## PdFe$_{2}$Ti$_{3}$ [P4/mmm, no. 123], under biaxial strain of +1% in the (001) plane
PBEsol results
density of electronic states g(E) within roughly 0.2 eV on either side of the Fermi level: 0.767 states/eV per atom
E$_{strained}$ − E$_{unstrained}$: 2.534 meV atom⁻¹
average of the two in-plane principal stresses (tension taken as positive): 2.675 GPa

## beta-magnesium orthosilicate, under biaxial strain of +2.4% in the (001) plane
r2SCAN results
V/N: 9.9 Å3/atom
observed: unstrained Mg2SiO4 (Imma): volume 9.61 Å³/atom (diffraction)

## C$_{8}$H$_{8}$N$_{2}$O$_{2}$ [C2/c, no. 15], under an applied pressure of 3 GPa
rVV10 results
theoretical direct gap E$_{g}$,dir: 2.451 eV

## Sc2Ga2Se3Te3 [P2/m]
r2SCAN+D3(BJ) results
bulk modulus: 31 GPa

## InScYN$_{3}$ [Imm2, no. 44], +0.75% strain applied along the [001] axis
PBEsol results
V/N: 12.8 Å3/atom

## Cu$_{3}$AsS$_{4}$ [P$\bar{4}$3m, no. 215], under biaxial strain of +1% in the (111) plane
PBEsol results
V/N: 18.1 Å3/atom
observed: unstrained Cu3AsS4 (Pmn21): volume 18.27 Å³/atom (diffraction)

## CF$_{3}$I [Cmce, no. 64], under an applied pressure of 1 GPa
r2SCAN+rVV10 results
harmonic mean of the directional hole effective masses: 1.452 m₀

## CoIrFe$_{4}$Si$_{2}$ [P$\bar{4}$m2, no. 115]
SevenNet-l3i5 (machine-learned potential) results
bulk modulus: 274 GPa

## Ca2Pb4Se3S3 [P2/m]
LDA results
V/N: 25.2 Å3/atom

## NiMn$_{2}$Cr [Fm$\bar{3}$m, no. 225]
PBEsol results
remark: doubtful: the cell is unstable against strain in DFT
isotropic aggregate V$_{P}$: 5.523 km s⁻¹
S-wave velocity of the polycrystalline material: 2.553 km s⁻¹
Debye characteristic temperature from elastic data: 382.0 K

## MgCaGe [P$\bar{6}$2m, no. 189], under uniaxial strain of +2.4% in the [0001] direction, other dimensions fixed
r2SCAN results
remark: doubtful: the gap is so narrow that the bands may be crossed or inverted
theoretical electronic band gap: 0.02 eV

## NbZr$_{2}$CrN$_{4}$ [I$\bar{4}$m2, no. 119]
PET-OMat-S (machine-learned potential) results
V/N: 11.2 Å3/atom

## ordered Ba$_{0.5}$Sr$_{0.5}$Mg$_{2.5}$Hg$_{2.5}$ [Pmmm, no. 47]
PET-OMat-S (machine-learned potential) results
remark: without LO-TO splitting
highest phonon wavenumber at q = 0 (without LO–TO splitting): 266 1/cm

## NiPd$_{5}$Fe$_{6}$ [Immm, no. 71]
r2SCAN results
net spin moment: 1.75 μB per atom

## C18H4Cl4N4S4 [P-1]
DD-r2SCANH results
remark: doubtful: the k-mesh, or the interpolation on it, may be too coarse
theoretical electronic band gap: 2.47 eV

## Al$_{4}$Mo [I4/m, no. 87]
r2SCAN results
length of lattice vector a: 6.558 angstrom
c lattice constant: 3.505 angstrom
crystallographic density D$_{x}$: 4.491 g cm⁻³
mean nearest-neighbour (NN) spacing: 2.662 angstrom
observed: Al4Mo (Cm): density 4.287 g/cm³ (X-ray)

## Ag$_{3}$NiCo$_{2}$ [P3m1, no. 156]
LDA results
remark: doubtful: it includes the strain energy of another functional's geometry
enthalpy of formation: 0.34 eV per atom

## V8Mo [I4/mmm]
OFR2 results
density of electronic states g(E) within roughly 0.2 eV on either side of the Fermi level: 1.538 states/eV per atom

## Li$_{4}$Sc$_{3}$Si$_{4}$ [Immm, no. 71]
PET-OMat-S (machine-learned potential) results
bulk modulus: 72 GPa

## Ca$_{4}$N$_{2}$HBr [R$\bar{3}$m, no. 166]
PBEsol results
enthalpy of formation: -1.22 eV per atom

## Na$_{4}$AgCl$_{5}$ [Immm, no. 71]
HSE06 results
theoretical electronic band gap: 4.23 eV

## AlCd$_{2}$NaTe$_{4}$ [I$\bar{4}$2m, no. 121]
MACE-MPA-0+D3(BJ) (machine-learned potential) results
remark: doubtful: it relaxed to a cell whose proportions differ from the given one's by over 8%
lowest zone-center optical phonon frequency (negative if imaginary): 27.92 1/cm

## LaNi2TaO6 [R3]
PBEsol results
S-wave velocity of the polycrystalline material: 2.636 km s⁻¹
Debye characteristic temperature from elastic data: 391.3 K

## Hg2SiS4 [I-42m]
MACE-MPA-0 (machine-learned potential) results
lowest zone-center optical phonon frequency (negative if imaginary): 16.56 1/cm